First-principles data

ordered PbSe0.25Te0.75 (C2/m) by GGA-PBEsol -> ΔE_f -0.40 eV/atom
ZrTi6N7 (C2/m) by GGA-PBE (remark: doubtful: it includes the strain energy of another functional's geometry) -> ΔE_f -1.78 eV/atom
SnMoS4 (P2/m) by LDA (remark: doubtful: it includes the strain energy of another functional's geometry) -> ΔE_f -0.55 eV/atom
ordered In0.25Ga0.25Al0.5Sb (Cm) by r²SCAN (remark: doubtful: it includes the strain energy of another functional's geometry) -> ΔE_f -0.24 eV/atom
Pd3AgSn (R3m) by SCAN (remark: doubtful: it includes the strain energy of another functional's geometry) -> ΔE_f 0.06 eV/atom
ordered Mo0.5W0.5SeTe (P-6m2) by GGA-PBE (remark: doubtful: it includes the strain energy of another functional's geometry) -> ΔE_f -0.29 eV/atom
ordered In0.25Ga0.25Al0.5N (P-42m) by PBE+D2 (remark: doubtful: it includes the strain energy of another functional's geometry) -> ΔE_f -0.86 eV/atom
ordered In0.5Ga0.5Se0.5Te0.5 (P-6m2) by LDA -> ΔE_f -0.34 eV/atom
NiRu (Pmm2) by LDA -> ΔE_f 0.10 eV/atom
Au2Ag3Pd3In2 (Pm), Pm order with 42% unlike pairs by PET-OMAD-S (machine-learned potential) -> ΔE_f -0.12 eV/atom
Pt2Si (I4/mmm) by LAK -> ΔE_f -0.76 eV/atom; vs experimental value: formation enthalpy -190 kJ/mol (298.15 K, calorimetry)
EuAu4Pb6 (I-42m) by PBE+U -> ΔE_f -0.16 eV/atom
V8Al2C3N3 (P3m1) by PET-OMat-S (machine-learned potential) -> ΔE_f -0.76 eV/atom
ZrMoTi2Si4 (Pmmm) by PET-OMat-S (machine-learned potential) -> ΔE_f -0.40 eV/atom
CuSnO2 (Pmm2) by rev-vdW-DF2 -> ΔE_f -0.96 eV/atom
ordered Hf0.5Ti0.5O2 (C2/m) by SevenNet-0 (machine-learned potential) -> ΔE_f -3.31 eV/atom; vs experimental value: HfTiO4 (orthorhombic alpha-PbO2 type, disordered, Pbcn): formation enthalpy -2034 kJ/mol (powder, 298 K, oxide-melt solution calorimetry with tabulated oxide enthalpies)